r2SCAN run on KLi4Eu2Sb4 (space group Immm) finished: calculated band gap = 0.0 eV
r2SCAN+rVV10 run on TlLuBi2O4I2 (space group P4/mmm) finished: calculated band gap = 2.1 eV
HSE06 run on LaBiOSe2 (space group P4/nmm) finished: calculated band gap = 1.0 eV
HSE06 run on RbMn3CrO8 (space group R3m) finished: calculated band gap = 3.0 eV
HSE06 run on CsAu2N (space group Fd-3m) finished: calculated band gap = 2.2 eV
r2SCAN+rVV10 run on Cs2TiVCl6 (space group P-3m1) finished: calculated band gap = 0.9 eV
r2SCAN run on LiAgCrO4 (space group Cmcm) finished: calculated band gap = 1.4 eV
HSE06 run on K2SrP4O12 (space group I-4) finished: calculated band gap = 7.5 eV
r2SCAN run on yttrium orthoborate (YBO3) (space group R-3c) finished: calculated band gap = 5.8 eV
HSE06 run on Cs2LiAlF6 (space group Fm-3m) finished: calculated band gap = 9.2 eV
r2SCAN run on Hf3TaB4 (space group Pmm2) finished: calculated band gap = 0.0 eV
r2SCAN run on Sc3RhPt2Al3 (space group P-62m) finished: calculated band gap = 0.0 eV
HSE06 run on sanguite (potassium trichloridocuprate(II)) (space group P2_1/c) finished: calculated band gap = 3.0 eV
PBE run on cryolite-type Na3YCl6 (space group P21/c) finished: calculated band gap = 5.2 eV
r2SCAN run on Zr2Co3Sb2 (space group P-4m2) finished: calculated band gap = 0.0 eV
r2SCAN+rVV10 run on ordered MgTe0.5S0.5 (space group I-42d) finished: calculated band gap = 3.1 eV
HSE06 run on Cu2SnS3 (space group Cc) finished: calculated band gap = 0.6 eV
HSE06 run on SrAg2SiS4 (space group I222) finished: calculated band gap = 1.7 eV; vs expt.: SrAg2SiS4 (tetragonal Ag2BaGeS4 type, I-42m): band gap 2.08 eV (powder, diffuse reflectance)
r2SCAN run on Mn3SbTe2 (space group P6_3/mmc) finished: calculated band gap = 0.0 eV
HSE06 run on Li2CuSb (space group P6_3/mmc) finished: calculated band gap = 0.0 eV
r2SCAN run on LiB4Se3 (space group R-3) finished: calculated band gap = 0.9 eV
r2SCAN run on AgTe3 (space group C2) finished: calculated band gap = 0.2 eV; vs expt.: AgTe3 (phase not stated): band gap 0 eV (a metal, no gap)
PBE run on RbPt2Se3 (space group R-3m) finished: calculated band gap = 0.8 eV
HSE06 run on Na2NiCl6 (space group Fm-3m) finished: calculated band gap = 1.4 eV